monoclinic LuLaSi2O7 (C2), +2.25% shear strain between [100] and [010] | r²SCAN | E_strained − E_unstrained 0.958 meV/atom | shearing stress 1.056 GPa
monoclinic BiSbTe3 (Cm) | LDA | calculated electronic band gap 0.0 eV
hexagonal diamond elemental silicon | PET-OMat-S (machine-learned potential) (remark: without LO-TO splitting) | maximum zone-center phonon frequency (no LO-TO splitting) 507 cm^-1 [measured: highest zone-centre phonon = 516 cm⁻¹ (4-layer polytype, powder, Raman at room temperature)]
tetragonal RuTiSr2O6 (P4/mmm) | r²SCAN (remark: doubtful) | near-E_F spin polarization -90.02 %
tetragonal Sn3CdPb2Te6 (P4/mmm) | PBEsol | V/N 31 A^3/atom
orthorhombic CdMgHF3 (Cmcm) | HSE03 | calculated electronic band gap 5.7 eV
HfZrTi2Se8 (Pmm2) | r²SCAN (remark: doubtful: it includes the strain energy of another functional's geometry) | E_form -1.2 eV atom⁻¹
NbS2, sheet | r²SCAN | work function 6.2 eV